Computed values

crystal & symmetry & case & theory & cell volume per atom [Å^3/atom] & observed \\
\hline
GaAl3Se6 & Cm & - & LDA & 21.4 & - \\
YbMn2SbBi & P3m1 & under uniaxial strain of +1.6% in the [0001] direction & PBEsol & 24.6 & - \\
rock-salt aluminum nitride & - & - & r²SCAN & 8.3 & AlN (P63mc): volume 10.43 Å³/atom (diffraction) \\
Ga2AlPAs2 & P3m1 & +1.5% biaxial strain in the (11-20) plane & PBEsol & 22.3 & - \\
NbVWS8 & Cm & 2 GPa & rev-vdW-DF2 & 24.9 & - \\
In3Ga4AlSe8 & P3m1 & under uniaxial strain of +1% in the [1-100] direction & MACE-MPA-0+D3(BJ) (machine-learned potential) & 26.7 & - \\
K3NaCrCl6 & R-3m & 4 GPa & LDA & 22.8 & - \\
In2GaAs3 & P3m1 & - & r²SCAN & 26.6 & - \\